Simulation summary

At the GGA-PBEsol level, rhombohedral KRb₂Ag₃BiSb [R3m, #160] shows an elastic Debye temperature of 123.4 K.
According to GGA-PBEsol, hexagonal ScV₂ [P6/mmm, #191] (biaxially strained by +2% in the (0001) plane) (remark: doubtful) has an energy relative to the unstrained cell of 9.335 meV/atom.
At the r²SCAN+rVV10 level, trigonal Mg₂Ga₂Te₂Se₃ [P3̄m1, #164] shows an energy of formation of -0.79 eV/atom.
At the PET-OMat-S (machine-learned potential) level, monoclinic WV₃O₈ [P2/m, #10] (remark: doubtful: it relaxed to a cell whose proportions differ from the given one's by over 8%) shows a bulk modulus of 194 GPa.
At the HSE level, triclinic NaSbV₄O₁₂ [P1̄, #2] (biaxially strained by +1% in the (001) plane) shows a calculated band gap of 2.39 eV.
At the GGA-PBEsol level, ZrNb2Al4 [I4/mmm] shows a volume of 17.3 Å³/atom.
According to GGA-PBEsol, tetragonal magnesium orthogermanate [I4̄2d, #122] has a lowest optical phonon at the zone centre (negative if imaginary) of 98.07 cm⁻¹.
At the HSE level, hexagonal SrLiP [P6₃/mmc, #194] shows an energy of formation of -1.08 eV/atom.
At the GGA-PBEsol level, monoclinic ordered K₀.₅Rb₀.₅CdRuCl₆ [C2, #5] shows a calculated band gap of 0.00 eV.
According to vdW-DF2, orthorhombic ordered Mg₀.₅Hg₀.₅Te [Pmn2₁, #31] (+0.75% axial strain in the [010] direction) has a mean electron mass of 0.06 m_e.
At the SevenNet-0 (machine-learned potential) level, monoclinic AuSeO₃ [P2₁/m, #11] (remark: without LO-TO splitting) shows a top optical phonon of 746 cm-1.
According to HSE, Cd2Zn4STe2Se3 [Cm] (-3% biaxial strain in the (001) plane, other dimensions held) has a calculated band gap of 1.93 eV.
According to PBEsol+D3(BJ), orthorhombic Ag₂CdGeS₄ [Pmn2₁, #31] has a calculated smallest direct gap of 0.545 eV. In experiments on Ag2CdGeS4 (Pna21), the band gap is 2.32 eV (UV/vis/NIR diffuse reflectance).
At the GGA-PBEsol level, orthorhombic distrontium germanide shows a hole mass (harmonic mean over directions) of 0.191 m_e.
According to PBEsol+D3(BJ), montroydite (HgO) [Pnma] (-0.75% uniaxial strain along [100]) (remark: doubtful: it relaxed to a cell whose proportions differ from the given one's by over 8%; without LO-TO splitting) has a top optical phonon of 458 cm-1.
According to r²SCAN+D3(BJ)+SOC, A15 V₃Pd (+1.5% axial strain in the [111] direction) has a density of states within about 0.2 eV of the Fermi level of 1.483 states/eV per atom, an energy relative to the unstrained cell of 1.758 meV/atom and a uniaxial stress, positive in tension of 2.830 GPa.
According to GGA-PBEsol, orthorhombic Co₂PdAl₄ [Imm2, #44] has an energy of formation of -0.37 eV/atom.
At the OFR2 level, Y2NBi [P4/nmm] (+2.25% shear strain between [100] and [001]) shows a density of states within about 0.2 eV of the Fermi level of 0.088 states/eV per atom.
According to GGA-PBEsol, hexagonal BaMgGa₄ [P6/mmm, #191] has an energy of formation of -0.37 eV/atom.
At the HSE level, B6PBi3Sb2 [P3m1] shows a calculated band gap of 0.58 eV.
At the DFT-LDA level, CIN [R3m] (at 2 GPa) shows a mean electron mass of 0.55 m_e.
At the MACE-MPA-0 (machine-learned potential) level, ZrTa7 [P4/mmm] shows an energy of formation of 0.06 eV/atom.
According to vdW-DF-cx, PbSrBiSbO6 [F-43m] has an energy of formation of -1.63 eV/atom.
According to GGA-PBEsol, hexagonal CaLaGdCu₆ [P6/mmm, #191] has a net moment of 0.82 μB/atom.